compound & space group & system & lab value & method & remark & theoretical band gap [eV] \\
\hline
CrAu2 & I4/mmm & - & - & DFT-HSE06 & - & 0.0 \\
ZrTa3Pt2Ge4 & Cm & +1% uniaxial strain along [001] & - & r²SCAN+SOC & - & 0.0 \\
Cu$_{2}$GeS$_{3}$ & Imm2, No. 44 & biaxially strained by +4.5% in the (100) plane & unstrained Cu2GeS3 (Cc): band gap 1.59 eV (exciton photoluminescence) & DFT-HSE06 & doubtful & 0.7 \\
Sr2CoN2O8 & C2/m & - & - & DFT-HSE06 & - & 3.7 \\
Ir$_{6}$WTa & P-6m2, No. 187 & +2% (0001) biaxial strain, out-of-plane dimension fixed & - & BEEF-vdW & - & 0.0 \\
In$_{3}$YLa$_{2}$S$_{6}$ & C2/m, No. 12 & +2.25% (010) biaxial strain, out-of-plane dimension fixed & - & HSE12 & - & 2.3 \\
PtCo$_{2}$Fe$_{5}$ & R3m, No. 160 & - & - & DFT-HSE06 & - & 0.0 \\
In3PAs2 & I-4m2 & - & In3PAs2 (alloy, F-43m): band gap 0.7 eV (0 K, transmission edge and photoluminescence) & DFT-HSE06 & - & 0.7 \\
WHf$_{2}$S$_{2}$Se$_{4}$ & P3m1, No. 156 & uniaxially strained by +2.4% along [1-100], zero transverse strain & - & vdW-DF & - & 0.0 \\
Al$_{4}$GaSc$_{3}$N$_{8}$ & Cm, No. 8 & biaxially strained by -2% in the (010) plane & - & MS-B86bl & - & 3.4 \\
In6AlN5Sb2 & R3m & - & - & AM05 & - & 0.0 \\
TiSi$_{3}$C$_{4}$ & Amm2, No. 38 & - & - & DFT-HSE06 & - & 2.4 \\